Calculated properties

Calculations on the (100) surface of LaPt2ZnSi [P4/nmm] (8.4 Å film) with rev-vdW-DF2 yield a calculated energy band gap of 0.00 eV.

With PBEsol, we obtain for TlKCl4 [I4_1/a] an atomic volume of 30.1 Å^3/atom. Experimentally, TlKCl4 (I41/a) has a volume of 30.33 Å³/atom (diffraction).

With r²SCAN, we obtain for a neutral Ar interstitial in ScIrBi [F-43m] (24-atom cell) a density of states within about 0.4 eV of the Fermi energy of 0.699 states/eV per atom.

Calculations on N substituting for Se (site 2 of 3) in Y6AsSe5 [C2/m] (1 in 15) with PET-MAD-S 1.6 (machine-learned potential) yield a substitution energy of 0.84 eV.

With HSEsol, we obtain for Si_{Sn}[0] in SnSi5CGe5 [Pmm2] (48-atom cell) a density of states within about 0.4 eV of the Fermi energy of 0.051 states/eV per atom.

Calculations on P_{O} in ScCaAsO [Pmma] (1 in 8) with HSE06 (remark: doubtful: it includes the strain energy of another functional's geometry) yield a substitution energy of 6.92 eV.

With HSE06, we obtain for ordered In0.75Ga0.25Sb [I-42m] a calculated widest DOS gap near the Fermi level EF of 0.405 eV and a calculated electronic gap between occupied and empty levels of 0.405 eV.

Calculations on Ta_{Nb} (12-fold site) in Nb5Te4 [I4/m] (1 in 15) with optPBE-vdW (remark: doubtful: it includes the strain energy of another functional's geometry) yield a substitution energy of 0.20 eV.

With r²SCAN, we obtain for Zn_{Ag} (site 2 of 2) in SnPbAg2Cl6 [R3] (25% Zn) (remark: doubtful: the moment doesn't fit the electron count, so bands are partly filled on this k-mesh) a M_tot per cell of 0.553 μB and a largest atomic spin magnetic moment of 0.112 μB.

Calculations on CoNi4Cu3 [P1] with r²SCAN yield a density of states within about 0.4 eV of the Fermi energy of 0.873 states/eV per atom, a spin polarisation near the Fermi level of -62.84 % and a largest atomic spin magnetic moment of 1.938 μB.

With AM05, we obtain for v_{Sn}[0] in ordered YCuGe0.5Sn0.5 [P3m1] (24-atom cell, from the pure elements) (remark: doubtful: it includes the strain energy of another functional's geometry) a formation energy of 3.18 eV.

With PBEsol, we obtain for a (001)-oriented surface of In2Nb5 [C2/m] (14.7 Å film) a density of states within about 0.2 eV of the Fermi energy of 0.959 states/eV per atom.